At the PBE level, GaAlAsSb (space group P3m1) (+1.6% uniaxial strain along [0001]) (remark: without LO-TO splitting) shows a top zone-centre optical mode of 309 1/cm.

At the PBEsol level, ordered Ca₀.₅Sr₀.₅TiO₃ (space group Pmm2, no. 25) (remark: doubtful) shows a hole effective mass m_h* harmonically averaged over directions of 1.335 m0.

According to PBE, half-Heusler LuNiBi (space group F-43m) (-1.5% biaxial strain in the (001) plane) has a lowest ω_opt(Γ) (< 0 if imaginary) of 120.2 1/cm.

When unstrained SiO2 (P42/mnm) is measured, the optical gap is 8.75 eV (single crystal, 290 K, optical absorption threshold). At the HSE06 level, beta-cristobalite silica (space group Fd3̄m, no. 227) (+2% biaxial strain in (110), no Poisson relaxation) shows a theoretical minimum direct energy gap of 6.887 eV.

At the PBEsol level, ordered Zr₀.₅Ti₀.₅Mo₀.₅W₀.₅O₄ (space group Pm, no. 6) shows a mass density of 6.623 g/cm3, a mean nearest-neighbour distance of 1.979 Å, a lattice parameter a of 4.789 Å, a b of 2.980 Å, a length of lattice vector c of 9.610 Å and a lattice angle β of the conventional cell of 91.39 deg.

At the PBEsol level, CuTiO2 (space group R-3m) shows a V/N of 11.0 Å3/atom.

According to PBE, tetragonal Ba122 has a density of electronic states g(E) within roughly 0.2 eV on either side of the Fermi level of 0.703 states/eV per atom.

According to WC, D03 Cu₃Al has a density of electronic states g(E) within roughly 0.2 eV on either side of the Fermi level of 0.264 states/eV per atom and a mean Fermi velocity ⟨v_F⟩ of 11.90 10⁵ m/s.

According to r2SCAN, ZrGeSi₂O₈ (space group Imm2, no. 44) has a V/N of 9.5 Å3/atom.

According to EAM (force field), TaW (space group Cmmm) has a ΔE relative to Amm2 of -9.34 meV/atom.

At the PBE level, YLaCo₂Si₂ (space group P4mm, no. 99) shows a density of electronic states g(E) within roughly 0.2 eV on either side of the Fermi level of 0.771 states/eV per atom.

At the r2SCAN level, ordered Ga₀.₂₅Al₀.₇₅N (space group P4̄3m, no. 215) (remark: without LO-TO splitting) shows a top zone-centre optical mode of 725 1/cm.